tungsten trisulfide (WS$_{3}$) [P6/mmm], P = 4 GPa by PBEsol → cell length a 8.871 Å, unit cell dimension c 4.575 Å, volumetric mass density 4.474 g/cm^3, mean NN distance 2.295 Å, smallest first-neighbour distance of sulfur 2.287 Å, d$_{max}$ from S to its first coordination shell 2.302 Å
SnPtS$_{2}$Se$_{2}$ [P2/m] by optB88-vdW → lowest ω$_{opt}$(Γ) (< 0 if imaginary) 92.35 cm^-1
YAl$_{2}$GaO$_{6}$ [R3] by LDA (remark: doubtful) → direction-averaged hole mass m$_{h}$ (harmonic mean) 2.518 m₀
Mn$_{2}$Fe$_{2}$CoNi$_{3}$ [P4mm], P = 5 GPa by PBE (remark: doubtful) → spin polarisation in the vicinity of the Fermi level -4.32 %
CoNi$_{3}$Si$_{8}$ [Pmmm], (001) biaxial strain, ε$_{∥}$ = +1.5%, ε$_{⊥}$ = 0 by PET-OMat-S (machine-learned potential) → energy relative to the unstrained structure 5.841 meV/atom, half-trace of the in-plane stress tensor (compression negative) 4.683 GPa
Ga$_{2}$AlN$_{2}$P [P3m1], (0001) plane strained biaxially by +1.5% by PBE → N(E) within ~0.4 eV of E$_{F}$ 0.060 states/eV per atom, energy relative to the unstrained structure 4.900 meV/atom, half-trace of the in-plane stress tensor (compression negative) 3.645 GPa
ZrNbSi$_{2}$ [Pmmm] by SCAN → N(E) within ~0.2 eV of E$_{F}$ 0.516 states/eV per atom, average band velocity magnitude at E$_{F}$ 5.639 10⁵ m/s
rock-salt indium monoselenide [Fm$\bar{3}$m] by PBE+D3 → N(E) within ~0.2 eV of E$_{F}$ 0.497 states/eV per atom, average band velocity magnitude at E$_{F}$ 8.447 10⁵ m/s
Cd6TeS3Se2 [Cm], -1% biaxial strain in the (001) plane by PBE → V/N 28.6 Å³ per atom
Zn$_{2}$SSe [P3m1] by r2SCAN (remark: without LO-TO splitting) → top zone-centre optical mode 333 cm^-1
HfSSe [P3m1] by SevenNet-0+D3(BJ) (machine-learned potential) → bulk modulus B 45 GPa
Sc$_{2}$YGaSiO$_{8}$ [Cm] by MACE-MPA-0 (machine-learned potential) → V/N 12.2 Å³ per atom
matlockite-type BaFI [P4/nmm] by PBEsol (remark: doubtful) → direction-averaged hole mass m$_{h}$ (harmonic mean) 0.849 m₀
LiW$_{2}$O$_{4}$ [Fd$\bar{3}$m] by PBEsol → volumetric mass density 10.19 g/cm^3, mean NN distance 1.869 Å, cell length a 8.300 Å, ⟨d⟩ from the W site to its 6 NNs 2.083 Å
WMoS$_{4}$ [Pm], (001) plane strained biaxially by -1% by PBE+D3(BJ) → V/N 17.0 Å³ per atom
H2CoO2 [P-3m1], +1.6% biaxial strain in the (0001) plane by r2SCAN+rVV10 → cell length a 3.170 Å, unit cell dimension c 4.451 Å, volumetric mass density 3.985 g/cm^3, mean NN distance 1.195 Å, smallest first-neighbour distance of oxygen 0.969 Å, d$_{max}$ from O to its first coordination shell 0.969 Å [measured: unstrained H2CoO2 (CdI2 type, P-3m1): a = 3.179, c = 4.609 Å; unstrained H2CoO2 (β, C6 type, P-3m1): density = 3.81 g/cm³]
Sn$_{2}$HfGeP$_{4}$ [Cm] by LDA+SOC (remark: doubtful: it includes the strain energy of another functional's geometry) → formation energy per atom -0.02 eV/atom
TaNbO$_{4}$ [Cmmm] by PBEsol → lowest ω$_{opt}$(Γ) (< 0 if imaginary) 102.9 cm^-1
Ca$_{3}$Pb [Pm$\bar{3}$m] by r2SCAN → V/N 32.1 Å³ per atom
Sc$_{2}$GaN$_{3}$ [I4/mmm] by GW (G0W0 from PBEsol) → computed bandgap 1.48 eV
BaHfS3 [P63/mmc] by PET-OMat-S (machine-learned potential) → V/N 25.8 Å³ per atom
arsenic triselenide (As$_{2}$Se$_{3}$) [C2/m], (100) plane strained biaxially by +4.5% by PBE+D3(BJ) → cell length a 12.98 Å, unit cell dimension b 3.917 Å, unit cell dimension c 9.697 Å, volumetric mass density 5.270 g/cm^3, mean NN distance 2.544 Å, smallest first-neighbour distance of selenium 2.447 Å [measured: As2Se3 (C2/m): a = 13.37, b = 3.73, c = 9.31 Å (powder, diffraction, on the paper's own axes); unstrained As2Se3 (amorphous, glass): density = 4.64 g/cm³]
zinc germanium nitride (ZnGeN$_{2}$) [R3m], P = 5 GPa by PBE → computed bandgap 0.00 eV [measured: ZnGeN2 (Pna21) at ambient pressure: band gap = 3.4 eV (photoluminescence)]
dicobalt silicide (Co$_{2}$Si) [Fm$\bar{3}$m] by PBEsol (remark: without LO-TO splitting) → top zone-centre optical mode 434 cm^-1
chromium(III) chloride (CrCl$_{3}$), freestanding sheet, ε$_{biax}$ = +3% in plane by PBE → CBM depth below vacuum 5.07 eV
Ga3N2As [Imm2], +2.25% shear strain between [100] and [010] by PBE → computed bandgap 0.00 eV
Ru$_{5}$Cu$_{3}$ [Im$\bar{3}$m], P = 2 GPa by PBEsol → cell length a 5.894 Å, volumetric mass density 11.29 g/cm^3, mean NN distance 2.552 Å, smallest first-neighbour distance of ruthenium 2.552 Å, d$_{max}$ from Ru to its first coordination shell 2.552 Å, volume change -0.762 %
HgZnS2 [P3m1], -2.4% biaxial strain in the (0001) plane by LDA → V/N 21.1 Å³ per atom
aluminum arsenide (AlAs) [Pa$\bar{3}$] by PBEsol → Poisson's ratio (Voigt–Reuss–Hill average) 0.255, Vickers hardness H$_{V}$ from an empirical formula 6.348 GPa, polycrystalline longitudinal sound velocity 5.629 km s⁻¹, transverse wave speed c$_{T}$ in a polycrystalline solid 3.229 km s⁻¹, Debye temperature derived from elastic moduli 387.1 K [measured: AlAs (F-43m): longitudinal speed of sound = 5.7 km/s (approximate, derived from GaAs/AlAs superlattice line frequencies with elastic model, along growth axis, Raman folded acoustic phonons); AlAs (cubic, F-43m): Debye temperature = 417 K (300 K); AlAs (sphalerite, F-43m): microindentation hardness = 500 kgf/mm²; AlAs (zincblende, F-43m): Poisson's ratio = 0.3]
Mg2CdZnO4 [P4/mmm] by PBEsol → formation energy per atom -1.89 eV/atom
CdHgBr$_{4}$ [P$\bar{4}$m2] by PBEsol+D3(BJ) → direction-averaged hole mass m$_{h}$ (harmonic mean) 0.587 m₀
SnSi$_{2}$O$_{6}$ [C222], P = 2.5 GPa by SCAN → V/N 15.6 Å³ per atom